Q: What does r²SCAN give for NiAu2Zn3 (space group P4/mmm)?
A: The calculated energy gap is 0.00 eV.

Task: estimate the r²SCAN result for the (001) monoclinic MnFe3Ni2 surface (space group #12) (5.2 Å film).
Answer: E_vac − EF 4.53 eV

Q: What does r²SCAN give for the (100) orthorhombic Cs3AuGe4 surface (space group #59) (17.8 Å film)?
A: The electron affinity is 1.95 eV.

Task: estimate the HSE06 result for orthorhombic BaSe3 (space group #63).
Answer: calculated max. energy gap near EF 1.076 eV and calculated energy separation between the highest filled and lowest empty states 1.076 eV
Experiment gives BaSe3 (P-421m) a band gap of 1.6 eV (powder, optical absorption edge).

Q: What does GGA-PBEsol give for a neutral As-on-Al antisite (site 2 of 3) in In3Ga2Al3As8 (space group Cm) (48-atom cell, from the pure elements)?
A: The ΔEf is 1.99 eV.

Task: estimate the MEAM (force field) result for tetragonal TiPd8 (space group #139).
Answer: atomic volume 14.8 Å³ per atom

Q: What does GGA-PBEsol give for neutral nitrogen on the chlorine site in monoclinic BaN3Cl (space group #11) (30-atom cell, from the pure elements)?
A: The ΔEf is 6.79 eV.

Q: What does DD-PBE0 give for Li3NbO4 (space group Pmn21)?
A: The calculated energy gap is 8.20 eV.

Q: What does BEEF-vdW give for the (11-20) hexagonal TaMoN2 surface (space group #187) (7.2 Å film) (remark: doubtful: it includes the strain energy of another functional's geometry)?
A: The surface formation energy is 2.58 J m-2.

Task: estimate the r²SCAN result for neutral chromium on the aluminum site in tetragonal ZrCr2Al4 (space group #139) (28-atom cell).
Answer: mean outward displacement of first-shell atoms from the defect site -0.061 Å and maximum atomic displacement in the host lattice 0.121 Å

Task: estimate the HSE06+D3(BJ) result for P substituting for S (site 2 of 2) in Hf2TaS4Se2 (space group P-3m1) (1 in 16).
Answer: density of states within about 0.4 eV of the Fermi energy 0.204 states/eV per atom

Task: estimate the HSEsol result for the (110) orthorhombic Cu2CdSiS2Te2 surface (space group #42) (14.4 Å film).
Answer: calculated energy gap 1.53 eV

Task: estimate the GGA-PBEsol result for the (100) tetragonal ScHfTi2Sb2 surface (space group #107) (5.9 Å film).
Answer: density of states within about 0.2 eV of the Fermi energy 1.616 states/eV per atom

Task: estimate the r²SCAN result for vanadium-site hafnium in a sheet of V2CdBr6 (1 in 10) (remark: doubtful).
Answer: ionisation energy 4.04 eV

Task: estimate the HSE12s result for the (110) surface of Hf2Zr3C2N3 (space group I4/mmm) (4.6 Å film) (remark: doubtful: it includes the strain energy of another functional's geometry).
Answer: surface formation energy 1.84 J m-2

Task: estimate the SevenNet-0+D3(BJ) (machine-learned potential) result for sulfur-site bromine (next to 1 Ga and 2 In) in monoclinic InGaS2Se (space group #8) (1 in 12).
Answer: substitution energy E_sub 0.03 eV